Simulation summary

- MnRuP₂ (manganese ruthenium phosphide) (No. 26), (010) facet, 18.3 Å film: MACE-MPA-0 (machine-learned potential) surface energy γ 2.38 J/m²
- Sr₂TiSnO₆ (strontium titanium tin oxide) (No. 87), (100) facet, 5.6 Å film: DFT-r2SCAN mean nearest-neighbour distance 2.012 Å, z_max − z_min of the slab's atomic positions 4.800 Å, smallest interatomic separation 1.758 Å
- dihafnium sulfide (No. 194), (101̄0) facet, 11.7 Å film: vdW-DF-cx work function φ 3.52 eV
- indium sulfide (No. 167), (101̄1) facet, 8.2 Å film: HSE06@PBE calculated band-gap energy 2.21 eV [experiment: bulk In2S3 (beta, tetragonal, I41/amd): band gap = 2.0 eV (single crystal, optical absorption)]